How well do first-principles methods describe double perovskite Cs2NaSbCl6 (Fm-3m)?

Lattice constant a
- calculated, HSE06: 10.88 Å
- calculated, r²SCAN: 10.78 Å
- measured: 10.77 Å (cubic, powder X-ray diffraction)
- measured: 10.778 Å (X-ray powder diffraction)